DFT results

compound, symmetry, system, theory, remark, result, lab value
TiRu2Ni, P4/mmm, -, DFT-r2SCAN, -, formation energy per atom -0.31 eV per atom, -
InGaP2, R3m, R3m order with 12% unlike pairs, DFT-PBEsol, -, total energy with respect to the R3m configuration with 25% unlike-atom pairs -0.435 meV/atom, -
CsKPdSi2, P-6m2, -, SevenNet-0 (machine-learned potential), -, formation energy per atom 0.09 eV per atom, -
Ne, Fm-3m, -, r²SCAN+D4, doubtful, harmonic mean of the directional hole effective masses 5.467 mₑ, -
PdSiS, Pca21, -, BEEF-vdW, -, formation energy per atom -0.46 eV per atom, -
Pd7In, I4/mmm, -4.5% uniaxial strain along [001], DFT-r2SCAN, -, mean lateral strain ε_lat 2.160 %, -
AlTeS, P21/c, on the lattice of InTeS, DFT-r2SCAN, -, mean NN distance 2.469 Å; average Al-site bond length (5 nearest neighbors) 2.620 Å, -
In2GaAlO6, Cm, +1% biaxial strain in the (010) plane, PBE0@PBE, -, calculated direct band gap 4.153 eV, -
In6GaAs2Sb5, R3m, -, MACE-MPA-0 (machine-learned potential), -, GH 18.45 GPa; aggregate Young's modulus Y (VRH) 48.50 GPa; single-crystal elastic constant C11 74.67 GPa; single-crystal elastic constant C12 31.37 GPa; single-crystal elastic constant C13 24.68 GPa; single-crystal elastic constant C33 80.06 GPa, -
Cd2Zn2SeTe3, P-4m2, -, MACE-MPA-0 (machine-learned potential), -, single-crystal elastic constant C44 21.85 GPa; Poisson's ratio νH in the Hill approximation 0.331; aggregate compressional wave velocity VP 3.433 km s⁻¹; polycrystalline transverse sound velocity 1.726 km s⁻¹; elastic Debye temperature θD 182.5 K, -
Ag2Al3, I4/mmm, -, DFT (LDA), doubtful, D(E) averaged from about 0.2 eV below to about 0.2 eV above EF 0.324 states/eV per atom, -
VReSe3Te, Pm, -2% biaxial strain in the (001) plane, vdW-DF, -, D(E) averaged from about 0.2 eV below to about 0.2 eV above EF 0.374 states/eV per atom, -
BaZrF6, Fm-3m, -2.25% biaxial strain in the (110) plane, DFT-r2SCAN, -, median energy of optical transitions 12.65 eV; E(ε) − E(0) 6.263 meV/atom; average in-plane stress (σxx + σyy)/2 (tensile > 0) -1.664 GPa, -
graphite (C), P63/mmc, -, rVV10, -, atomic volume 8.9 Å³/atom, volume = 8.82 Å³/atom (diffraction)
Ti4SnSiC2, P-6m2, -1% uniaxial strain along [11-20], DFT-PBEsol, -, D(E) averaged from about 0.2 eV below to about 0.2 eV above EF 0.398 states/eV per atom; E(ε) − E(0) 1.074 meV/atom; longitudinal stress in uniaxial tension (+) or compression (−) -2.553 GPa, -
L12 Pt3Ga, -, +6.75% shear strain between [110] and [001], mBEEF, -, calculated VBM–CBM gap 0.00 eV, -
KAlSe2, I-42d, -, DFT-r2SCAN, -, formation energy per atom -1.30 eV per atom, -
Sn2PtSe5S, Cm, -, r²SCAN+D3(BJ), -, calculated VBM–CBM gap 0.84 eV, -
MgHf4InC2, P-6m2, -, PET-OMat-S (machine-learned potential), -, K0 110 GPa, -
CaZnAs, C2/m, -, DFT-PBEsol, -, K0 56 GPa, -
Sr2In6Si, P-3m1, -, DFT-HSE06, -, K0 41 GPa, -
CaLiAs, P-6m2, -, DFT (LDA), -, K0 49 GPa, -
InS, I4/mmm, at 1.5 GPa, DFT-r2SCAN, -, calculated VBM–CBM gap 0.27 eV, "InS (orthorhombic, Pnnm) at ambient pressure: band gap = 1.9 eV"
Pt2Pd3Si4, P3m1, -, r²SCAN+D3(BJ)-ATM+SOC, -, calculated VBM–CBM gap 0.00 eV, -
Ti2Ru7, Fmmm, -, DFT-HSE06, -, D(E) averaged from about 0.2 eV below to about 0.2 eV above EF 0.849 states/eV per atom, -
In2HfCl6, P-3m1, -, DFT-PBEsol, -, calculated VBM–CBM gap 2.81 eV, -
NiAu6In2, C2/m, -, DFT-r2SCAN, -, average Ni-site bond length (12 nearest neighbors) 2.873 Å, -
Zn2SnAs3, Cm, Cm order, DFT-PBEsol, -, D(E) averaged from about 0.4 eV below to about 0.4 eV above EF 0.366 states/eV per atom; energy relative to the Cc ordering 8.235 meV/atom, -
SnGe2SeTe2, Cm, +0.75% uniaxial strain along [010], DFT-r2SCAN, -, lattice parameter a 18.66 Å; lattice parameter b 4.235 Å; cell length c 4.369 Å; crystallographic density Dx 5.826 g/cm^3; mean NN distance 2.744 Å; min. Ge–1NN distance 2.619 Å, -
CO2, P42/mnm, at 2 GPa, DFT (LDA), without LO-TO splitting, highest Γ-point phonon frequency 2393 cm-1, "CO2 (alpha-CO2 (cubic), Pa-3): highest zone-centre phonon = 2344 cm⁻¹ (film, 65 K, infrared transmission spectroscopy)"
Hf3PtS8, P-3m1, on the lattice of Hf3PtSe8, M06-SX, -, calculated VBM–CBM gap 2.16 eV, -
C10H2F4O2S, P-1, at 2 GPa, HSE06+D3(BJ), -, atomic volume 10.6 Å³/atom, "C10H2F4O2S (P-1) at ambient pressure: volume = 11.88 Å³/atom (120 K, diffraction)"